AuF$_6$Fe (R-3), -0.8% biaxial strain in the (10-10) plane
functional: MACE-MPA-0 (machine-learned potential)
volume: 16.2 Å³ per atom

Bi4Al3GaO12 (P-1)
functional: SevenNet-0 (machine-learned potential)
volume: 11.3 Å³ per atom

alpha-magnesium sulfate
functional: PET-OMAD-S (machine-learned potential)
volume: 11.1 Å³ per atom
experiment: volume = 10.96 Å³/atom (4 K, diffraction)

lithium cyanamide (R-3m)
functional: DFT-r2SCAN
volume: 10.5 Å³ per atom
experiment: Li2CN2 (I4/mmm): volume = 11.78 Å³/atom (diffraction)

F (R-3m), at 3 GPa
functional: rVV10
volume: 11.5 Å³ per atom

dihafnium silicide (I4/mcm)
functional: PET-OMat-S (machine-learned potential)
volume: 18.7 Å³ per atom

CsSe$_2$Y (R3m)
functional: PET-OMat-S (machine-learned potential)
volume: 33.1 Å³ per atom

CdNaRbS$_2$ (I-4m2)
functional: DFT-r2SCAN
volume: 26.7 Å³ per atom

AlCu$_2$S$_4$Tl (I-4)
functional: r2SCAN+SOC
volume: 20.2 Å³ per atom

GeHfPdSi (Pmn2$_1$)
functional: DFT-r2SCAN
volume: 17.3 Å³ per atom

molybdenum diphosphide (Cmc2$_1$), -1.5% uniaxial strain along [100]
functional: HSE12s
volume: 14.2 Å³ per atom

ordered Zr$_{0.5}$Ti$_{0.5}$Te$_2$ (P2/m), -2% uniaxial strain along [001]
functional: rVV10
volume: 29.4 Å³ per atom

boron tribromide (P6$_3$/m)
functional: vdW-DF-cx
volume: 27.4 Å³ per atom
experiment: volume = 30.65 Å³/atom (diffraction)

Ga$_2$NSb (Pmc2$_1$)
functional: PET-OMat-S (machine-learned potential)
volume: 19.3 Å³ per atom

Ag$_4$Al (Cmmm)
functional: DFT-r2SCAN
volume: 18.3 Å³ per atom

phosphorus (R-3m), at 4 GPa
functional: PET-OMat-S+D3(BJ) (machine-learned potential)
volume: 18.3 Å³ per atom
experiment: P (Cmce) at ambient pressure: volume = 19.03 Å³/atom (293 K, diffraction)

Co$_8$Pd (I4/mmm)
functional: SevenNet-0 (machine-learned potential)
volume: 11.3 Å³ per atom

ScTeY (P4/nmm)
functional: optB88-vdW
volume: 25.3 Å³ per atom

ordered Ga$_{0.6}$Al$_{0.4}$P$_{0.6}$Sb$_{0.4}$ (Imm2)
functional: DFT-HSE06
volume: 23.5 Å³ per atom

GaAl3P2As2 (R3m)
functional: r2SCANh
volume: 21.5 Å³ per atom

ordered Rb$_{0.5}$Li$_{0.5}$Br (Immm), -1.5% uniaxial strain along [100]
functional: DFT-PBEsol
volume: 30.4 Å³ per atom
experiment: unstrained Rb0.5Li0.5Br (Cmcm): volume = 31.56 Å³/atom (diffraction)

Lu2InSn3O6 (C2/m), -3% biaxial strain in the (010) plane
functional: r2SCAN+SOC
volume: 15.8 Å³ per atom

MgMoN2 (P63/mmc), at 12 GPa
functional: DFT-PBEsol
volume: 9.2 Å³ per atom
experiment: MgMoN2 (P63/mmc) at ambient pressure: volume = 9.68 Å³/atom (298 K, diffraction)

V2Mn (I4/mmm), -1% biaxial strain in the (110) plane
functional: HISS
volume: 11.7 Å³ per atom

HfMgN$_2$ (R-3m)
functional: B1WC
volume: 11.0 Å³ per atom

AgGaZr$_2$ (P4/mmm)
functional: DFT-HSE06
volume: 19.2 Å³ per atom

ordered In$_{0.6}$Al$_{0.4}$As$_{0.2}$Sb$_{0.8}$ (R3m), at 0.5 GPa
functional: AM05
volume: 31.0 Å³ per atom

Pt$_3$S$_3$Se$_2$Te (P3m1)
functional: rVV10
volume: 20.9 Å³ per atom

theta-alumina (C2/m), -0.5% uniaxial strain along [010]
functional: DFT-r2SCAN
volume: 9.3 Å³ per atom
experiment: unstrained Al2O3 (C2/m): volume = 9.37 Å³/atom (diffraction)

Sc2Ru3Ir (R-3m)
functional: DFT-PBEsol
volume: 16.0 Å³ per atom

Li$_2$O$_4$Rb$_2$Th (C2/m)
functional: HSE12
volume: 16.1 Å³ per atom

ordered Si$_{0.5}$Sn$_{0.5}$ (Imm2)
functional: DFT-r2SCAN
volume: 28.6 Å³ per atom